First-principles data

DFT-LDA run on W2Ru5Ni (Amm2, #38), biaxially strained by +1% in the (001) plane finished: density of states within about 0.2 eV of the Fermi energy = 0.720 states/eV per atom
AM05 run on Ta3W2Mo3 (Imm2, #44) finished: density of states within about 0.2 eV of the Fermi energy = 0.532 states/eV per atom
GAM run on Ti2V2SiGe (I4mm, #107) finished: density of states within about 0.2 eV of the Fermi energy = 0.532 states/eV per atom
MS0 run on MoIr (R-3m, #166) finished: density of states within about 0.2 eV of the Fermi energy = 0.734 states/eV per atom, average Fermi velocity = 6.701 10⁵ m/s, ΔE (vs. Pmma phase) = 234.7 meV/atom
HSE06 hybrid DFT run on Ru2FeAl (Fm-3m, #225), biaxially strained by +0.8% in the (110) plane (remark: not the ground state) finished: density of states within about 0.2 eV of the Fermi energy = 0.557 states/eV per atom, spin polarisation of the electronic states near the Fermi level = 68.31 %, maximum atom-resolved spin moment = 3.411 Bohr magnetons
DFT (PBEsol) run on Ru2NiSnSi2 (P4/mmm) finished: density of states within about 0.2 eV of the Fermi energy = 0.409 states/eV per atom, Voigt–Reuss–Hill shear modulus = 61.11 GPa, Hill-averaged Young's modulus = 166.6 GPa, elastic constant C11 = 350.9 GPa, elastic constant C12 = 133.4 GPa, elastic constant C13 = 140.7 GPa
HISS run on Mg5Zn (Amm2, #38), biaxially strained by +3% in the (100) plane finished: density of states within about 0.2 eV of the Fermi energy = 0.311 states/eV per atom, E_strained − E_unstrained = 10.01 meV/atom, mean in-plane stress (negative in compression) = 2.380 GPa
MGGAC run on V2Ta5 (I4/mmm, #139) finished: density of states within about 0.2 eV of the Fermi energy = 1.334 states/eV per atom
vdW-DF2 run on CoNiPd4 (Amm2, #38), constrained to the IrNiPd4 lattice finished: density of states within about 0.2 eV of the Fermi energy = 1.533 states/eV per atom, spin polarisation of the electronic states near the Fermi level = -75.24 %, maximum atom-resolved spin moment = 2.091 Bohr magnetons
DFT-LDA run on ZrS (P4/nmm, #129) finished: density of states within about 0.2 eV of the Fermi energy = 0.646 states/eV per atom, average Fermi velocity = 5.269 10⁵ m/s
r2SCAN meta-GGA run on L12 FePd3 (Pm-3m) finished: density of states within about 0.2 eV of the Fermi energy = 0.545 states/eV per atom, average Fermi velocity = 3.745 10⁵ m/s, spin polarisation of the electronic states near the Fermi level = -49.16 %, maximum atom-resolved spin moment = 3.579 Bohr magnetons; vs measured: ordered moment = 3 μB (for Fe, atomically ordered, neutron diffraction)
r2SCAN meta-GGA run on BaMg2Au2 (I4/mmm, #139) finished: density of states within about 0.2 eV of the Fermi energy = 0.440 states/eV per atom
DFT (PBEsol) run on Hf2InC MAX phase (P63/mmc), -3% uniaxial strain along [1-100], other dimensions held finished: density of states within about 0.2 eV of the Fermi energy = 0.250 states/eV per atom, E_strained − E_unstrained = 15.30 meV/atom, uniaxial normal stress (compression negative) = -9.633 GPa
DFT (PBEsol) run on KNbS3 (Pm-3m) finished: density of states within about 0.2 eV of the Fermi energy = 0.417 states/eV per atom
r2SCAN meta-GGA run on Mn3N2 (I4/mmm, #139), uniaxially strained by +1.5% along [001] (remark: not the ground state) finished: density of states within about 0.2 eV of the Fermi energy = 0.532 states/eV per atom, spin polarisation of the electronic states near the Fermi level = 5.11 %, maximum atom-resolved spin moment = 3.185 Bohr magnetons; vs measured: unstrained Mn3N2 (I4/mmm): ordered moment = 3.4 μB (for Mn, 11 K, neutron powder diffraction)
PBEsol+SOC run on WMn2Ni (P4/mmm) finished: density of states within about 0.2 eV of the Fermi energy = 0.872 states/eV per atom, maximum atom-resolved spin moment = 0.852 Bohr magnetons, maximum on-site orbital magnetic moment (absolute value) = 0.010 Bohr magnetons